| formula | symmetry | case | experiment | functional | remark | volume [Å³/atom] |
|---|---|---|---|---|---|---|
| V2Ir3Zn | #123 | - | - | r2SCAN | - | 13.8 |
| HTT La2NiO4 | - | biaxially strained by +1% in the (001) plane | unstrained La2NiO4 (I4/mmm): volume = 13.61 Å³/atom (diffraction) | PBEsol | doubtful | 13.0 |
| Co5CuP | #123 | - | - | SevenNet-l3i5 (machine-learned potential) | - | 11.4 |
| Cu4Al | #198 | biaxially strained by -1% in the (110) plane | - | r2SCAN | - | 12.1 |
| NbW2Mo4 | #12 | -1.6% uniaxial deformation along [001] | - | PBEsol | - | 15.6 |
| Cs2PdS2 | Immm | - | - | r2SCAN | - | 29.4 |
| Nb4Ga3 | P6/mmm | +1% uniaxial strain along [1-100] | - | r2SCAN | - | 16.5 |
| CdHgSSe | #156 | biaxially strained by -2.4% in the (0001) plane | - | Stillinger-Weber (force field) | - | 25.6 |
| SiIn | #119 | - | - | PET-OMat-S (machine-learned potential) | - | 21.6 |
| MoRu2Al6 | Fmmm | +1% biaxial strain in the (001) plane | - | SevenNet-l3i5 (machine-learned potential) | - | 14.5 |
| CsRbHgTe | #216 | - | - | PET-OMAD-S (machine-learned potential) | - | 40.3 |
| CuInBr4 | C2/m | -2.4% biaxial strain in the (100) plane | - | PET-MAD-S 1.6+D3(BJ) (machine-learned potential) | - | 25.5 |
| Ti6NbAl5 | #10 | at 8 GPa | - | PBEsol | - | 15.1 |
| MnB4 | #58 | - | MnB4 (C2/m): volume = 7.33 Å³/atom (diffraction) | PET-OMat-S (machine-learned potential) | - | 7.2 |
| Lu5Ru4In | #123 | - | - | r2SCAN+SOC | - | 19.5 |
| NaLi3ZrSe2S2 | #35 | - | - | PBEsol | - | 25.7 |
| CsErCdSe3 | #63 | - | - | PET-OMat-S (machine-learned potential) | - | 32.6 |
| TcCuF6 | #148 | biaxially strained by +0.75% in the (0001) plane | - | PBEsol | - | 12.5 |
| PtZrTiSe6 | #8 | - | - | r2SCAN+rVV10 | - | 23.2 |
| Ag3Cu2NiSn2 | #160 | - | - | r2SCAN | - | 16.3 |
| rhombohedral CsPbF3 | - | - | volume = 21.84 Å³/atom (diffraction) | SevenNet-0 (machine-learned potential) | doubtful | 23.1 |
| CaYSe2 | P4/mmm | - | - | PBEsol | - | 23.8 |
| Ca4CdSn2 | #166 | at 6 GPa | - | r2SCAN | - | 27.5 |
| VCo3 | #194 | - | VCo3 (P6/mmm): volume = 11.21 Å³/atom (diffraction) | HSE06 | - | 10.3 |